First-principles data

formula, space group, case, functional, volume [Å³/atom], experiment
ordered W0.5Mo0.5S0.75Se1.25, #156, -1.6% (0001) biaxial strain, PBE+D3(BJ), 18.3, -
MoS2Se2V, #156, -, PBE+D3(BJ), 18.1, -
BeZn3S4, P3m1, -, PBEsol+D3(BJ), 17.5, -
Al2HfO6Sr, #123, at 10 GPa, PET-OMAD-S (machine-learned potential), 9.5, -
HfSiO4, C2, -, MACE-MPA-0 (machine-learned potential), 19.4, HfSiO4 (I41/amd): volume = 10.73 Å³/atom (diffraction)
TaNb3Se6, Pm, +1% biaxial strain in the (001) plane, PET-OMat-S (machine-learned potential), 21.0, -
AlB2-type tantalum diboride, #191, -, PBEsol, 9.1, volume = 8.81 Å³/atom (diffraction)
titanium (Ti), #166, -, MEAM (force field), 17.6, Ti (P63/mmc): volume = 17.66 Å³/atom (diffraction)
cubic MoO6Sr2Zn, -, at 2 GPa, PBEsol, 12.2, MoO6Sr2Zn (I4/m) at ambient pressure: volume = 12.46 Å³/atom (diffraction)
Ir3VO6, R3, -, PBE, 11.0, -
Janus SnSSe, P3m1, -1.2% biaxial strain in the (0001) plane, PBE+D3(BJ), 23.7, -
B2 silver fluoride, -, +1% (001) biaxial strain, PBEsol, 13.0, unstrained AgF (Fm-3m): volume = 14.89 Å³/atom (diffraction)
tin nitride (Sn3N4), #220, -, PBE, 15.2, -
RuPt, R-3m, +0.5% biaxial strain in the (0001) plane, PBEsol, 14.2, -
B8N7P, #6, -, GFN1-xTB (tight binding), 6.6, -
2H-tungsten diselenide, -, +0.8% (0001) biaxial strain, LDA, 19.7, unstrained WSe2 (P63/mmc): volume = 20.26 Å³/atom (diffraction)